Simulation summary

DFT (r2SCAN) predicts that NbNiP (Pnma) has a shortest Ni–P bond length of 2.27 angstrom and a shortest Nb–P bond length of 2.59 angstrom.
r2SCAN+rVV10 gives Se and Sn on each other's sites in rock-salt SnSe (Fm-3m) (charge: 0) an E_f (close antisite pair) of 2.07 eV.
DFT (r2SCAN) gives the (100) surface of MnIr₆Al₅ (Cmmm, orthorhombic) (terminated by MnIr₆Al₅ over MnIr₆Al₅) a γ_surf of 2.28 J/m2.
r2SCAN+rVV10 gives the (101̄) surface of SbAs₃Se₆ (P2₁/m, monoclinic) (terminated by Se over Sb, Se and AsSe, from the bulk band edges) a VBM depth below vacuum of 4.99 eV.
hybrid DFT (HSE06) predicts that C on O's site next to Sn on In's site in bixbyite In2O3 (Ia-3) (remark: C_O–Sn_In(+7) has rearranged away from the named sites; C_O–Sn_In(+7) may not be converged; C_O–Sn_In(+5) may not be converged) has an E(+7/+5) - E_VBM of 0.55 eV and an E_CBM - E(+7/+5) of 2.06 eV.
r2SCAN with HSE06 band edges predicts that N on the O site (NO) in Ba₂Bi₂O₅ (P2₁/c, monoclinic) (2a site, fractional coordinates 0, 0, 0, growth limit where the defect forms most readily) (remark: further charges may be stable) has a midgap formation energy of 3.16 eV.
DFT (r2SCAN) predicts that a random solid solution of Ti₂.₂Mn₀.₈AlC (Pm3̄m, cubic) has a site-averaged size of the atomic-sphere spin moment on titanium of 0.12 Bohr magnetons and a site-averaged size of the atomic-sphere spin moment on manganese of 3.04 Bohr magnetons.
DFT (r2SCAN) predicts that the (011) surface of Ta₄Mn₃Fe (Pmmm, orthorhombic) (terminated by TaMn over TaFe) has a vacuum work function of 3.86 eV.
hybrid DFT (HSE06) gives the (211) surface of Tb3Cu3Sb4 (I-43d) (ending in Cu over Sb, from the bulk band edges) (remark: 4f levels left out) an electron affinity (EA) of 4.65 eV.
hybrid DFT (HSE06) predicts that Al migration by the interstitial mechanism in Y2O3 (Ia-3) (bixbyite, charge +1) has a migration barrier for 3D percolation of 0.90 eV.
r2SCAN with HSE06 band edges gives Cl on the O site (ClO) in rubidium tungstate (Rb₂WO₄) (C2/m, monoclinic) (Wyckoff position 8j (0.14, 0.27, 0.08), chemical potential limit giving the lowest defect formation energy) (remark: further charges may be stable) a midgap formation energy of 1.78 eV.
r2SCAN+rVV10 predicts that a small hole polaron in ZrSnS₃ (Pnma, orthorhombic) (remark: no self-trapped carrier was found) has a polaron stabilization energy of 0.00 eV.
r2SCAN with HSE06 band edges gives Sm on K's site in K2MgH4 (I4/mmm) (in equilibrium with the phases into which the crystal would decompose) a midgap formation energy of -0.32 eV.
r2SCAN with HSE06 band edges gives N on the O site (NO) in Mg₆GeO₈ (Fm3̄m, cubic) (Wyckoff site 24e at 0.23, 0, 0, growth conditions giving the lowest defect formation energy) a midgap formation energy of 3.30 eV.
r2SCAN+rVV10 gives a neutral missing Sb atom (VSb) in Ba₃Sb₂O (Pbam, orthorhombic) (4h site at (0.11, 0.98, 0.5), Sb-rich conditions) a formation energy before relaxation of 2.40 eV.
DFT (r2SCAN) predicts that a random alloy of Sn0.929Si0.071O2 (P42/mnm) has a heat of mixing of 29.8 meV atom⁻¹, a solid-solution interaction parameter W of 1.348 eV per shared site, a D_calc of 6.79 g/cm³ and a relative excess volume V^E/V_Vegard of 0.1 %.
DFT (r2SCAN) predicts that the (101̄4) surface of layered LiRhO₂ (R3̄m, rhombohedral) (terminated by LiRhO₂ over LiRhO₂, from the bulk band edges) has an electron affinity (EA) of 2.62 eV.
DFT (r2SCAN) gives the (001) surface of Fe2InO4 (P2/c) (ending in half a plane of In over O, from the bulk band edges) a VBM depth below vacuum of 5.04 eV.
r2SCAN+rVV10 with HSE06 band edges predicts that Cl on the O site (ClO) in PtOF₂ (Pca2₁, orthorhombic) (remark: further charges may be stable) has an E(+1/0) - E_VBM of 1.57 eV and an E_CBM - E(+1/0) of 0.85 eV.
r2SCAN with HSE06 band edges predicts that a missing B atom (VB) in Tm₃B₅O₁₂ (Pmna, orthorhombic) (8i, frac. coords. 0.2 0.47 0.15, growth conditions minimizing the defect's E_form) has a formation energy in the -3 charge state with the Fermi level at the valence band maximum of 11.44 eV.
DFT (r2SCAN) predicts that the (123̄2) surface of CaBi₃O₆ (R3̄, rhombohedral) (terminated by Bi over Bi and O) has a surface relaxation Δz of the outer Bi atoms (relative to the slab center, outward positive) of -0.11 angstrom.
DFT (r2SCAN) gives the (100) surface of Ba₂TaO₃N (Cmcm, orthorhombic) (terminated by BaO over TaON) a surface relaxation Δz of the outer Ba atoms (relative to the slab center, outward positive) of -0.02 angstrom and a surface relaxation Δz of the outer O atoms (relative to the slab center, outward positive) of -0.03 angstrom.
DFT (r2SCAN) predicts that the (001) surface of Y₃Si (Pnma, orthorhombic) (terminated by 2 Y over Y) has a vacuum work function of 2.82 eV.
DFT (r2SCAN) gives the (0001) surface of HoCd₂ (P6/mmm, hexagonal) (terminated by a half-occupied layer of Ho over 2 Cd) a γ_surf of 1.07 J/m2.
DFT (r2SCAN) predicts that the (310) surface of NiAlCr₄S₈ (F4̄3m, cubic) (terminated by NiCrS₂ (out of NiAlCr₂S₄) over a half-occupied layer of Cr₂S₄, AlCrS₂ (out of NiAlCr₂S₄) and Cr₂S₄, from the bulk band edges) has an electron affinity (EA) of 4.62 eV.
DFT (r2SCAN) predicts that the (112̄) surface of LaGaTiO₅ (C2/c, monoclinic) (terminated by O over O and O) has a surface relaxation Δz of the outer O atoms (relative to the slab center, outward positive) of -0.09 angstrom.
r2SCAN+rVV10 predicts that Sr2P2Se6 (R-3) has a volume of 28.1 A^3/atom. As measured, Sr2P2Se6 (P21/c) has a volume of 26.68 Å³/atom (diffraction).
hybrid DFT (HSE06) gives PdAu₂F₈ (C2/m, monoclinic) a calculated energy band gap of an isolated layer of 1.81 eV.
hybrid DFT (HSE06) predicts that a random solid solution of Ca₀.₈₇₅Sr₀.₁₂₅SnO₃ (Pnma, orthorhombic) has a calculated band-gap energy (incl. SOC) of 4.08 eV, a calculated lowest direct bandgap of 4.29 eV and a calculated bowing parameter b of the energy gap of 0.23 eV.
DFT (r2SCAN) gives the (101̄0) surface of Ti₆ON₂ (P3̄1m, trigonal) (terminated by Ti₂N over Ti₂N) a vacuum work function of 3.15 eV.
DFT (r2SCAN) predicts that an isolated Al impurity in tricobalt boride (Co₃B) (Pnma, orthorhombic) (remark: it replaces Co; with a chemical potential of 0.0 eV for the replaced atom) has an impurity solution energy relative to its pure element of -0.64 eV.
hybrid DFT (HSE06) gives a defect pair of La on the Zr site and an interstitial F atom (La(Zr)–Fᵢ) in baddeleyite (zirconia) (remark: shallow levels aren't counted) a lowest stable charge state of -2 e.